- YCsO2 in R-3m: PBEsol (remark: without LO-TO splitting) highest-frequency Γ mode without LO–TO splitting 459 cm^-1
- Ni2RuPtSi2 in P4mm: PET-OMat-S (machine-learned potential) (remark: without LO-TO splitting) highest-frequency Γ mode without LO–TO splitting 429 cm^-1
- HfV2C2 in Immm: SevenNet-l3i5 (machine-learned potential) (remark: without LO-TO splitting) highest-frequency Γ mode without LO–TO splitting 664 cm^-1
- CuTa in Pnma: PBEsol (remark: without LO-TO splitting) highest-frequency Γ mode without LO–TO splitting 231 cm^-1
- AlLu2Si2 in Immm: HSE06 (remark: without LO-TO splitting) highest-frequency Γ mode without LO–TO splitting 392 cm^-1
- ordered K0.5Li0.5CuBr2 in I222, +0.5% axial strain in the [010] direction: PBEsol+D3 (remark: without LO-TO splitting) highest-frequency Γ mode without LO–TO splitting 353 cm^-1
- Na2RbSbSeS3 in Cm: PET-OMAD-S+D3(BJ) (machine-learned potential) (remark: without LO-TO splitting) highest-frequency Γ mode without LO–TO splitting 375 cm^-1
- Ti8Mo2NiPt in I4/mmm, +0.75% biaxial strain in the (100) plane: EAM (force field) (remark: without LO-TO splitting) highest-frequency Γ mode without LO–TO splitting 290 cm^-1
- CaRbCsF4 in I4mm: PET-MAD-S 1.6 (machine-learned potential) (remark: without LO-TO splitting) highest-frequency Γ mode without LO–TO splitting 415 cm^-1
- AuIrSr4 in P4/mmm: PBEsol (remark: without LO-TO splitting) highest-frequency Γ mode without LO–TO splitting 152 cm^-1
- PbHgCu2S2Se2 in Fmm2: PET-OMAD-S (machine-learned potential) (remark: without LO-TO splitting) highest-frequency Γ mode without LO–TO splitting 285 cm^-1
- NiFe5 in P4/mmm, -1.5% axial strain in the [001] direction: PET-OMat-S (machine-learned potential) (remark: not the ground state; without LO-TO splitting) highest-frequency Γ mode without LO–TO splitting 309 cm^-1
- TlK2RbCl4 in P2/m: HSE06 (remark: without LO-TO splitting) highest-frequency Γ mode without LO–TO splitting 145 cm^-1
- Ag3Pt in Pm-3m, +1% axial strain in the [001] direction: PBEsol (remark: without LO-TO splitting) highest-frequency Γ mode without LO–TO splitting 188 cm^-1
- RhLiS2 in P-3m1: LDA (remark: without LO-TO splitting) highest-frequency Γ mode without LO–TO splitting 355 cm^-1
- ScCeSi in I4/mmm, -2% equibiaxial strain in (001): PBEsol (remark: without LO-TO splitting) highest-frequency Γ mode without LO–TO splitting 286 cm^-1
- Pd5FeV2 in I4/mmm, lattice parameters set to Co2FePd5 values: PBEsol (remark: without LO-TO splitting) highest-frequency Γ mode without LO–TO splitting 285 cm^-1
- ZrTi2Te6 in P-31m: rVV10 (remark: without LO-TO splitting) highest-frequency Γ mode without LO–TO splitting 234 cm^-1
- ordered K0.5Na0.5BaBr3 in R3: PBEsol (remark: without LO-TO splitting) highest-frequency Γ mode without LO–TO splitting 135 cm^-1
- IrSr2H5 in I4mm, +2.4% axial strain in the [001] direction: HSE06 (remark: without LO-TO splitting) highest-frequency Γ mode without LO–TO splitting 2001 cm^-1
- zinc-blende SiGe in F-43m: r2SCAN (remark: without LO-TO splitting) highest-frequency Γ mode without LO–TO splitting 415 cm^-1; vs experimental value: Si0.5Ge0.5 (diamond-type random alloy, Fd-3m): highest zone-centre phonon 490 cm⁻¹ (film, 300 K, Raman scattering)
- TiK2Cl2I4 in C2/m: PET-OMat-S+D3(BJ) (machine-learned potential) (remark: without LO-TO splitting) highest-frequency Γ mode without LO–TO splitting 353 cm^-1
- reidite (ZrSiO4) in I4_1/a, under 5 GPa pressure: r2SCAN (remark: without LO-TO splitting) highest-frequency Γ mode without LO–TO splitting 912 cm^-1; vs experimental value: ZrSiO4 (I41/a) at ambient pressure: highest zone-centre phonon 887 cm⁻¹ (298 K, Raman)
- AlIn4Ir4B in C2/m: r2SCAN (remark: without LO-TO splitting) highest-frequency Γ mode without LO–TO splitting 660 cm^-1
- Al2CuNi in P3m1: HSE06 (remark: without LO-TO splitting) highest-frequency Γ mode without LO–TO splitting 359 cm^-1
- Hf2SnS5Te in P1: PET-MAD-S 1.6+D3(BJ) (machine-learned potential) (remark: without LO-TO splitting) highest-frequency Γ mode without LO–TO splitting 327 cm^-1
- PbBr2 in Fm-3m: r2SCAN (remark: without LO-TO splitting) highest-frequency Γ mode without LO–TO splitting 116 cm^-1
- YInO3 in Pnma: r²SCAN+D3(BJ) (remark: without LO-TO splitting) highest-frequency Γ mode without LO–TO splitting 636 cm^-1; vs experimental value: YInO3 (P63cm): highest zone-centre phonon 611 cm⁻¹ (powder, 295 K, Raman)
- Ti4O in Pm-3m: MACE-MPA-0 (machine-learned potential) (remark: without LO-TO splitting) highest-frequency Γ mode without LO–TO splitting 381 cm^-1
- ZrGe2O6 in P-31m, +4.5% shear strain between [11-20] and [0001]: PBEsol (remark: without LO-TO splitting) highest-frequency Γ mode without LO–TO splitting 759 cm^-1
- HgPd3 in I4/mmm: HSE12s (remark: without LO-TO splitting) highest-frequency Γ mode without LO–TO splitting 187 cm^-1
- SnSr2O4 in Cmce: rigid-ion Morse (force field) (remark: doubtful; without LO-TO splitting) highest-frequency Γ mode without LO–TO splitting 871 cm^-1